GGA-PBEsol predicts that CrFe2Al (Fm-3m) has an atomic volume of 11 A^3/atom.
GGA-PBEsol gives TiWO5 (I4mm) (at 20 GPa) an atomic volume of 14 A^3/atom.
r²SCAN gives kappa-Al2O3 an atomic volume of 9 A^3/atom. In experiments on it, the volume is 8.97 Å³/atom (diffraction).
r²SCAN predicts that chalcopyrite InAgTe2 has an atomic volume of 34 A^3/atom. Experimentally, it has a volume of 33.02 Å³/atom (diffraction).
DFT-LDA gives zincblende CdTe an atomic volume of 32 A^3/atom. Measurements on it find a volume of 34.01 Å³/atom (diffraction).
GGA-PBE predicts that paraelectric SnPS3 has an atomic volume of 24 A^3/atom. Measurements on it find a volume of 22.66 Å³/atom (diffraction).
MACE-MPA-0 (machine-learned potential) predicts that hexagonal Co6NbTi (P-6m2) has an atomic volume of 12 A^3/atom.
GGA-PBEsol gives hexagonal BiBaNa (P-62m) (ε_biax = +2.25% in the (0001) plane) an atomic volume of 37 A^3/atom. As measured, unstrained BiBaNa (P-62m) has a volume of 36.16 Å³/atom (diffraction).
PBE+D3 gives trigonal ordered InP0.5As0.5 (P3m1) an atomic volume of 28 A^3/atom.
GGA-PBEsol predicts that orthorhombic CrGe2S3 (Immm) (under uniaxial strain of +2.4% in the [001] direction) has an atomic volume of 18 A^3/atom.
r²SCAN gives Co9S8 (Fm-3m) (-2% biaxial strain in the (001) plane) an atomic volume of 13 A^3/atom. In experiments on unstrained Co9S8 (Fm-3m), the volume is 14.39 Å³/atom (diffraction).
PET-MAD-S 1.6 (machine-learned potential) gives orthorhombic ordered Sn0.5Si0.5O2 (Cmmm) an atomic volume of 10 A^3/atom.
PET-OMat-S+D3(BJ) (machine-learned potential) gives Ga-jadeite (GaNaSi2O6) (under uniaxial strain of +0.75% in the [010] direction) an atomic volume of 11 A^3/atom. In experiments on unstrained GaNaSi2O6 (C2/c), the volume is 10.42 Å³/atom (235 K, diffraction).
GGA-PBEsol predicts that trigonal SnPb6AlZr10 (P-31m) (under uniaxial strain of +0.75% in the [11-20] direction) has an atomic volume of 22 A^3/atom.
optB88-vdW gives cassiterite (SnO2) an atomic volume of 13 A^3/atom. When it is measured, the volume is 11.92 Å³/atom (diffraction).
GGA-PBEsol predicts that trigonal ordered Ga0.5Al0.5N (P3m1) (P3m1 atomic arrangement with 17% mixed pairs) has an atomic volume of 11 A^3/atom.